In experiments on Fe2TiO5 (C2/c), the volume is 10.43 Å³/atom (diffraction). r²SCAN+U predicts that Fe2TiO5 (space group C2/c) has a V/N of 10 A^3/atom.
Measurements on Ba2InRuO6 (P-3m1) find a volume of 14.34 Å³/atom (diffraction). DFT (r2SCAN) gives trigonal Ba₂InRuO₆ (space group P-3m1) a V/N of 14 A^3/atom.
DFT (r2SCAN) predicts that a disordered solid solution of Pd₀.₂₅₄Pt₀.₇₄₆ (space group Fm-3m) has a V/N of 15 A^3/atom.
DFT (r2SCAN) predicts that KPa(AsO4)2 (space group P-3m1) has a V/N of 17 A^3/atom.
DFT (r2SCAN) gives SrMg4Ag2 (space group P42/mnm) a V/N of 24 A^3/atom.
DFT (r2SCAN) predicts that monoclinic CaVO₃ (space group C2/m) has a V/N of 11 A^3/atom.
DFT (r2SCAN) gives a disordered solid solution of (Ti₀.₂₅V₀.₇₅)₂GaC (space group P6₃/mmc) a V/N of 12 A^3/atom.
DFT (r2SCAN) gives monoclinic GaRuO₄ (space group P2₁/c) a V/N of 10 A^3/atom.
DFT (r2SCAN) gives cubic Lu₂Ru₂O₇ (space group Fd-3m) a V/N of 12 A^3/atom.
DFT (r2SCAN) predicts that a disordered solid solution of (Cu₀.₂₅Ag₀.₇₅)₂O (space group Pn-3m) has a V/N of 16 A^3/atom.
r²SCAN+rVV10 gives orthorhombic BaMnSi (space group Cmcm) a V/N of 30 A^3/atom.
DFT (r2SCAN) gives rhombohedral DyMo₆S₈ (space group R-3) a V/N of 18 A^3/atom.
In the lab, NaLa2IrO6 (P21/c) shows a volume of 13.35 Å³/atom (diffraction). DFT (r2SCAN) gives double perovskite NaLa₂IrO₆ a V/N of 13 A^3/atom.
In the lab, In4GeS4 (Pa-3) shows a volume of 24.75 Å³/atom (diffraction). DFT (r2SCAN) predicts that cubic In₄GeS₄ (space group Pa-3) has a V/N of 26 A^3/atom.
DFT (r2SCAN) gives a disordered solid solution of CuAl₀.₇₅In₀.₂₅Se₂ (space group I-42d) a V/N of 22 A^3/atom.
r²SCAN+rVV10 gives orthorhombic NiPdTe₂ (space group Immm) a V/N of 23 A^3/atom.
DFT (r2SCAN) gives a disordered solid solution of Ca₄Ir₀.₅Pd₀.₅O₆ (space group R-3c) a V/N of 13 A^3/atom.
DFT (r2SCAN) gives ThCr2Si2-type BaRu₂As₂ a V/N of 21 A^3/atom.
DFT (r2SCAN) gives HfOsP (space group P-62m) a V/N of 15 A^3/atom.
DFT (r2SCAN) gives tetragonal MgCdSi₂P₄ (space group I-4) a V/N of 21 A^3/atom.
DFT (r2SCAN) predicts that a disordered solid solution of Mg₀.₇₅₄Ca₀.₂₄₆S (space group Fm-3m) has a V/N of 19 A^3/atom.
DFT (r2SCAN) gives hexagonal CoNb₃S₆ (space group P6₃22) a V/N of 17 A^3/atom.
DFT (r2SCAN) gives a disordered solid solution of Cu₀.₈₇₅Ag₀.₁₂₅GaS₂ (space group I-42d) a V/N of 19 A^3/atom.
As measured, Zr3Al4C6 (R3m) has a volume of 11.97 Å³/atom (diffraction). DFT (r2SCAN) predicts that rhombohedral Zr₃Al₄C₆ (space group R-3m) has a V/N of 12 A^3/atom.
DFT (r2SCAN) predicts that a disordered solid solution of Ru₀.₇₅Ir₀.₂₅O₂ (space group P4₂/mnm) has a V/N of 10 A^3/atom.
DFT (r2SCAN) predicts that a disordered solid solution of Zn₀.₈₅₇Sn₀.₁₄₃Se (space group F-43m) (remark: The cell didn't keep the structure that is given, since its atoms moved up to 1.5 Å from their sites, so its values are those of a distorted form) has a V/N of 24 A^3/atom.
r²SCAN+rVV10 predicts that monoclinic Sc₅SbTe₅ (space group C2/m) has a V/N of 27 A^3/atom.
Measurements on Ca2Nb2O7 (Fd-3m) find a volume of 12.56 Å³/atom (diffraction). DFT (r2SCAN) gives Ca2Nb2O7 (space group Fd-3m) a V/N of 13 A^3/atom.
DFT (r2SCAN) gives a disordered solid solution of Ca₀.₇₅Sr₀.₂₅SnO₃ (space group Pnma) a V/N of 13 A^3/atom.
r²SCAN+rVV10 predicts that a disordered solid solution of Cu₂CdSnTe₃Se (space group I-42m) has a V/N of 28 A^3/atom.
DFT (r2SCAN) predicts that a disordered solid solution of IrAl₀.₇₃₃Y₀.₂₆₇ (space group Pm-3m) has a V/N of 15 A^3/atom.
As measured, SrCuSeF (P4/nmm) has a volume of 18.25 Å³/atom (diffraction). DFT (r2SCAN) gives tetragonal SrCuSeF (space group P4/nmm) a V/N of 18 A^3/atom.